First-principles data

* hexagonal close-packed ruthenium metal, -2% axial strain in the [1-100] direction: HSE06 hybrid DFT computed band-gap energy 0.00 eV [measured: unstrained Ru (P63/mmc): band gap 0 eV (a metal, no gap)]
* 27R-silicon carbide, -2% axial strain in the [0001] direction: r2SCAN meta-GGA avg. transverse strain εT 0.179 %
* NaCl-type magnesium telluride: DFT-LDA computed band-gap energy 0.38 eV [measured: MgTe (phase not stated): band gap 3.49 eV]
* WTiS2Se2 in P-6m2, on the lattice of WNbS2Se2: optB88-vdW lowest zone-center optical phonon frequency (negative if imaginary) 19.47 1/cm
* BaSrBiI in #160: optB88-vdW ΔEf -1.50 eV atom⁻¹
* orthorhombic perovskite lanthanum yttrium oxide, at p = 6 GPa: r2SCAN meta-GGA low-frequency dielectric constant 33.5 [measured: LaYO3 (Pnma): static permittivity 29 (film, La2O3 and Y2O3 combined 1:1)]
* InAl3As2Sb2 in #160, +1.5% isotropic strain within the (0001) plane: GGA-PBEsol volume per atom 27.9 A^3/atom
* Ga4S4TeSe in #44: HSE06 hybrid DFT (remark: doubtful: it includes the strain energy of another functional's geometry) ΔH_mix relative to Ga2S2Te (I41md) and Ga2S2Se (I41md) 1.719 meV/atom
* La3O4At in #123: AM05 (remark: doubtful) hole effective mass mh* harmonically averaged over directions 2.196 m_0
* La3AuGa2 in #123: optPBE-vdW (remark: without LO-TO splitting) ω_max(Γ) 124 1/cm
* Pd8SiGe3 in I4mm: GGA-PBEsol longitudinal wave speed cL in a polycrystal 4.834 km/s, aggregate shear-wave velocity VS 2.127 km/s, Debye temperature ΘD from the average sound velocity 290.3 K
* La6IrO12 in #148: HSE06 hybrid DFT (remark: doubtful: it includes the strain energy of another functional's geometry) ΔEf -2.96 eV atom⁻¹
* NbAu2 in #191: DFT-LDA volume per atom 16.5 A^3/atom [measured: volume 16.69 Å³/atom (diffraction)]
* LuWO4 in #13, at p = 10 GPa: HSE06 hybrid DFT volume per atom 11.2 A^3/atom
* CuSiP2 in #122: HSE06 hybrid DFT ΔEf -0.10 eV atom⁻¹
* RbBiOTe in #160: r2SCAN meta-GGA (remark: without LO-TO splitting) ω_max(Γ) 262 1/cm